{"formula": "tetragonal AsCoLa", "sg": "I4₁md", "case": "on the lattice of LaRhAs", "xc": "HSE06", "lowest optical phonon frequency at Γ (imaginary shown as negative) [cm-1]": 86.56}
{"formula": "monoclinic PtS₂Se₂Sn", "sg": "C2/m", "xc": "r2SCAN+rVV10", "heat of formation [eV atom⁻¹]": -0.48}
{"formula": "Sr2HfO4", "sg": "Pbam", "case": "-1.5% biaxial strain in the (001) plane", "xc": "vdW-DF3-opt1", "E_strain [meV atom⁻¹]": 5.434, "mean biaxial stress (tension positive) [GPa]": -3.890}
{"formula": "tetragonal AlAs₄BGa₂", "sg": "P4̄2m", "xc": "r2SCAN", "heat of formation [eV atom⁻¹]": -0.29}
{"formula": "tetragonal Ba₃S₆Ti₂", "sg": "I4/mmm", "case": "-0.5% biaxial strain in the (001) plane", "xc": "HSE06", "theoretical energy gap [eV]": 0.00}
{"formula": "tetragonal AlAuTe₄Zn₂", "sg": "I4̄2m", "xc": "PBEsol", "remark": "without LO-TO splitting", "highest Γ-point phonon frequency [cm-1]": 309}
{"formula": "YCrF6", "sg": "R-3", "case": "-4.5% biaxial strain in the (0001) plane, other dimensions held", "xc": "HSE06", "highest spin moment of any atom [μ_B]": 2.576, "E_strain [meV atom⁻¹]": 5.176, "mean biaxial stress (tension positive) [GPa]": -0.978}
{"formula": "tetragonal CdHg₂MgSe₄", "sg": "I4̄2m", "xc": "PET-OMAD-S (machine-learned potential)", "modulus of rigidity (Hill average) [GPa]": 14.33, "Hill-averaged Young's modulus [GPa]": 39.21, "c11 [GPa]": 60.65, "c12 [GPa]": 44.70, "c13 [GPa]": 43.94, "c33 [GPa]": 58.76}
{"formula": "monoclinic PSSc₂", "sg": "C2/m", "xc": "HSE06", "electronic density of states near the Fermi level (within about 0.4 eV) [states/eV per atom]": 0.313}
{"formula": "L10 IrNb", "case": "+1.6% biaxial strain in the (110) plane", "xc": "PET-OMAD-S (machine-learned potential)", "remark": "without LO-TO splitting", "highest Γ-point phonon frequency [cm-1]": 200}
{"formula": "monoclinic Be₄KLi₂NaP₄", "sg": "C2/m", "xc": "PBEsol", "volume [Å3/atom]": 16.0}
{"formula": "rhombohedral GaNb₂P", "sg": "R3̄m", "xc": "PBEsol", "direction-averaged ρλ [10⁻¹⁶ Ω m²]": 10.73, "resistivity–mean free path product in the basal plane [10⁻¹⁶ Ω m²]": 11.31, "bulk resistivity × MFP, c direction [10⁻¹⁶ Ω m²]": 9.745, "Poisson's ratio (Voigt–Reuss–Hill average)": 0.315, "polycrystalline longitudinal sound velocity [km s⁻¹]": 5.756, "polycrystalline transverse sound velocity [km s⁻¹]": 2.993}
{"formula": "Mg2Cu3PtZn6", "sg": "Imm2", "xc": "r2SCAN", "density ρ [g/cc]": 7.592, "mean nearest-neighbor separation [angstrom]": 2.556, "lattice parameter a [angstrom]": 4.984, "b-axis lattice constant [angstrom]": 8.368, "lattice constant c [angstrom]": 8.670, "mean separation ⟨d⟩ between platinum and its 6 closest neighbors [angstrom]": 2.575}
{"formula": "triclinic AlNaSeSnTe₃", "sg": "P1", "xc": "r2SCAN", "density ρ [g/cc]": 4.208, "mean nearest-neighbor separation [angstrom]": 2.588, "lattice parameter a [angstrom]": 6.806, "b-axis lattice constant [angstrom]": 7.042, "lattice constant c [angstrom]": 7.067, "mean separation ⟨d⟩ between selenium and its 2 closest neighbors [angstrom]": 2.480}
{"formula": "zinc-blende GaSb", "sg": "F-43m", "case": "+1.2% biaxial strain in the (111) plane", "xc": "HSE06", "theoretical energy gap [eV]": 0.54, "measured": "unstrained GaSb (zincblende, F-43m): band gap 0.81 eV (4 K)"}
{"formula": "rhombohedral RaSSrTe", "sg": "R3m", "case": "+2% uniaxial strain along [0001]", "xc": "PBEsol", "lowest optical phonon frequency at Γ (imaginary shown as negative) [cm-1]": 65.79, "average ε∞": 5.687, "orientationally averaged refractive index in the long-wavelength limit": 2.385, "extraordinary minus ordinary refractive index": 0.007}